First-principles data

Compound & Symmetry & System & Functional & Remark & Result & experiment \\
\hline
tetragonal Al4P2AsSb & P-42m, tetragonal & ε_[110] = -2.4%, uniaxial & MACE-MPA-0 (machine-learned potential) & without LO-TO splitting & highest zone-center phonon 383 cm⁻¹ & - \\
NiSi & Pmmn & - & WC & - & volume 11.4 Å³ per atom & NiSi (Pnma): volume = 12.15 Å³/atom (diffraction) \\
Co3Fe2Ni & Pmm2 & - & r²SCAN & - & calculated band gap 0.00 eV & - \\
orthorhombic SrPbZr2O6 & Pmm2, orthorhombic & at the lattice parameters of SrPbTi2O6 & GGA-PBE & - & mean distance to the nearest neighbour 2.079 Å; mean distance from the Zr site to its 5 nearest neighbours 2.002 Å & - \\